Computed values

Formula & Symmetry & System & Theory & Remark & Volume [Å³/atom] & expt. \\
\hline
Cu1 Nb2 Sb3 & P-4m2, No. 115 & uniaxial strain ε = +0.75% along [001] & DFT (PBEsol) & - & 19.4 & - \\
Cd1 Cu2 Se1 Si1 Te3 & Cm, No. 8 & - & HISS & - & 26.5 & - \\
C1 Co1 Pd1 Y2 & P4/mmm, No. 123 & - & DFT (PBEsol) & - & 17.2 & - \\
Ag2 Mg1 S1 Se3 Sn1 & Cm, No. 8 & - & ωB97X & - & 27.0 & - \\
As3 Ga4 In1 P2 & R3m, No. 160 & +1.2% (0001) biaxial strain & HSE06 hybrid DFT & - & 23.4 & - \\
Hf1 Mo1 N3 Nb1 & P312, No. 149 & - & HSE06 hybrid DFT & - & 10.7 & - \\
Fe1 Sb1 V1 & P6_3/mmc, No. 194 & - & DFT (PBEsol) & - & 14.1 & - \\
C2 Ge3 Sn1 & P3m1, No. 156 & +0.8% (0001) biaxial strain & r2SCAN meta-GGA & - & 17.2 & - \\
Pd1 Pt1 Si2 Zr2 & P-6m2, No. 187 & - & mBEEF & doubtful: it relaxed to a cell whose proportions differ from the given one's by over 8% & 17.1 & - \\
Ni1 Pt3 Ta6 & Amm2, No. 38 & - & EAM (force field) & - & 16.7 & - \\
Cs1 Mg2 Na1 Sb2 & P4mm, No. 99 & - & PET-OMat-S (machine-learned potential) & - & 35.2 & - \\
Al5 As4 In1 P2 & P3m1, No. 156 & - & DFT (PBEsol) & - & 22.8 & - \\
Na2CdF6 & Fm-3m & - & DFT (PBEsol) & - & 13.8 & - \\
Pd1 Ti3 & Pm-3n, No. 223 & - & HSE06 hybrid DFT & - & 15.9 & - \\
Pt4 S5 Se3 & Pm, No. 6 & - & rVV10 & - & 20.2 & - \\
Mg1 Rh1 Zr1 & P4/nmm, No. 129 & - & HSEsol & - & 17.7 & - \\
Cu1 Hf1 Zr2 & P4/mmm, No. 123 & +0.8% (001) biaxial strain & PET-OMat-S (machine-learned potential) & - & 20.2 & - \\
Al3 As1 Ga1 N3 & P3m1, No. 156 & -1.6% (0001) biaxial strain & HSE06 hybrid DFT & - & 12.8 & - \\
As2 Ga3 In1 Sb2 & Amm2, No. 38 & - & HISS & - & 26.7 & - \\
ScHf4Ti & Amm2 & -1.2% biaxial strain in the (100) plane & HSE06 hybrid DFT & - & 21.7 & - \\
Ru1 Sn2 & I4/mcm, No. 140 & +2% (110) biaxial strain & HSE06 hybrid DFT & - & 19.8 & unstrained Ru1 Sn2 (I4/mcm): volume = 19.37 Å³/atom (diffraction) \\
Ge4 Si1 Sn3 & Amm2, No. 38 & - & DFT (PBEsol) & - & 26.8 & - \\
Cd1 Mg3 O4 & P-4m2, No. 115 & - & DFT (PBEsol) & - & 12.9 & - \\
I6 Mg2 Zn1 & C2/m, No. 12 & - & DFT-LDA & - & 31.6 & - \\
strontium metasilicate & Pm-3m, No. 221 & at p = 10 GPa & r2SCAN meta-GGA & - & 9.4 & SrSiO3 (C2/c) at ambient pressure: volume = 14.92 Å³/atom (293 K, diffraction) \\
ScNb2Mg & P4/mmm & - & HSE06 hybrid DFT & - & 19.5 & - \\
HfZn2 & P6/mmm & - & DFT (PBEsol) & - & 16.2 & HfZn2 (Fd-3m): volume = 16.34 Å³/atom (diffraction) \\
As2 Ca1 Mg4 P2 Sr1 & Cm, No. 8 & - & rev-vdW-DF2 & - & 23.2 & - \\
Pd3 Sn1 & R-3m, No. 166 & - & PET-OMAD-S (machine-learned potential) & - & 15.7 & Pd3 Sn1 (Pm-3m): volume = 15.71 Å³/atom (diffraction) \\
scandium aluminate & P2_1/m, No. 11 & +3% (100) biaxial strain & rigid-ion Morse (force field) & - & 11.9 & unstrained ScAlO3 (Pnma): volume = 9.30 Å³/atom (293 K, diffraction) \\
Ga1 In1 Sr1 & P3m1, No. 156 & - & DFT (PBEsol) & - & 27.4 & - \\
Al1 Ni1 Zn1 Zr1 & P-3m1, No. 164 & - & BEEF-vdW & - & 16.0 & - \\